Calculated properties

Formula  Symmetry  System  Theory  Remark  Atomic volume [A^3/atom]  measured
intermetallic CrReNi8  P4/m, #83  -  r2SCAN  -  10.8  -
intermetallic WNi3Ga2  P4/mmm, #123  -  SevenNet-0 (machine-learned potential)  doubtful: it relaxed to a cell whose proportions differ from the given one's by over 8%  12.6  -
BaMg8As6  R-3  -  PBEsol  -  23.0  -
TlInBr3  R3  -  PET-OMAD-S (machine-learned potential)  -  35.3  -
scandium gallium aluminum nitride Sc2Ga2AlN5  R3m, #160  -  r2SCAN  -  12.4  -
Ba4P2FBr  P2/m, #10  -  r2SCAN  -  34.2  -
intermetallic Ta2Nb5  R-3m, #166  -  r2SCAN  -  18.0  -
intermetallic Nb2AlMo  P4/mmm, #123  -  MACE-MPA-0 (machine-learned potential)  -  16.9  -
Ca4PoTe3  Pm-3m  -  r2SCAN  -  33.1  -
cobalt zirconium fluoride CoZrF6  R-3, #148  pressurized to 3 GPa  r²SCAN+rVV10  -  12.4  CoZrF6 (Fm-3m) at ambient pressure: volume 15.93 Å³/atom (diffraction)
Ba3P2O2Se6  P-3m1, #164  -  PBEsol  -  26.7  -
InGaB3As5  Cm  -  r2SCAN  -  17.8  -
intermetallic IrRhZnGa  F-43m, #216  +3% (110) biaxial strain  r2SCAN  -  13.9  -
RbKMgGeO4  I-4  -  PBEsol  -  16.1  -
In4As3Bi  P-43m  -  r²SCAN0  doubtful: the cell isn't fully relaxed  30.0  -
B3P2Bi  P3m1, #156  -  r2SCAN  -  14.4  -
bismuth tungsten oxide Bi2WO6  Aea2, #41  pressurized to 8 GPa  r2SCAN  -  12.8  Bi2WO6 (Pca21) at ambient pressure: volume 13.53 Å³/atom (296 K, diffraction)
lead silver selenide PbAg2Se2  P-3m1, #164  -  vdW-DF2  -  28.1  -
KNa3C4N4  Pm, #6  -  LDA  -  26.9  -
intermetallic SrNiCuZn  R3m, #160  -  r²SCAN-L  -  20.1  -
molybdenum aluminum gallium antimonide Mo3AlGa2Sb3  Fmm2, #42  -2.4% (100) biaxial strain  r²SCAN+SOC  -  16.5  -
beryllium zinc telluride BeZn3Te4  P-4m2, #115  +2.4% (100) biaxial strain  OFR2  -  27.2  -
intermetallic Mg2TiZn6  P6/mmm, #191  -  r2SCAN  -  15.7  -
Ti2C  Fd-3m  -  r2SCAN  -  13.3  -